Compound  Space group  experiment  Theory  Remark  Bulk elastic modulus [GPa]
Sb4S3Se3  P2/m  -  PET-OMAD-S+D3(BJ) (machine-learned potential)  -  45
CuCoNi2 intermetallic  P-6m2  -  PET-OMat-S (machine-learned potential)  -  181
ZrSSe  P-3m1  -  PBE+D3(BJ)  doubtful: differences from other cells or methods may come from unequal k-meshes, smearings or other settings  36
W2IrAg  Pmm2  -  PET-OMat-S (machine-learned potential)  -  258
gallium antimonide  P6_3/mmc  GaSb (F-43m): bulk modulus 56.2 GPa (300 K, from elastic constants)  PET-OMat-S (machine-learned potential)  -  55
Ti2CrMoAl12 intermetallic  P4/mmm  -  PET-OMat-S (machine-learned potential)  -  109
WRu3 intermetallic  Pm-3m  -  r²SCAN+rVV10  -  342
MgZn3S2Te2  P3m1  -  PBE  -  50
In2PAs  P3m1  -  GFN1-xTB (tight binding)  -  61
VFeNi6 intermetallic  Fm-3m  -  PET-OMat-S (machine-learned potential)  -  196
hafnium zirconium oxide (Hf3ZrO8)  P1  -  MACE-MPA-0 (machine-learned potential)  -  202
SnGe  P63/mmc  -  PET-OMAD-S (machine-learned potential)  -  60
GaAl2AsSb2  P3m1  -  LDA  -  61
potassium chromium disulfide  R-3m  -  MACE-MPA-0 (machine-learned potential)  -  64
mercury zinc selenide (Hg3ZnSe4)  P3m1  -  PET-OMAD-S (machine-learned potential)  -  52
vanadium nickel aluminum oxide (VNi2AlO6)  R3  -  MACE-MPA-0 (machine-learned potential)  -  193
rock-salt ScN  Fm-3m  bulk modulus 221 GPa (powder, synchrotron XRD in a diamond anvil cell to 53.9 GPa)  LDA  -  221
bismuth niobium telluride (BiNbTe4)  Imma  -  PET-OMAD-S (machine-learned potential)  -  20
indium gallium selenide (InGaSe2)  P-3m1  -  PET-OMat-S+D3(BJ) (machine-learned potential)  -  30
K2TaBiO6  P4/mmm  -  MACE-MPA-0 (machine-learned potential)  -  111
barium zirconium selenide  Pnma  -  PET-OMAD-S (machine-learned potential)  -  46
SrBiO2Cl  Cmcm  -  PBEsol  -  45
niobium tungsten selenide (NbWSe4)  P-6m2  -  rVV10  -  49
tungsten molybdenum titanium silicide (W2MoTi3Si3)  I4mm  -  PET-MAD-S 1.6 (machine-learned potential)  -  160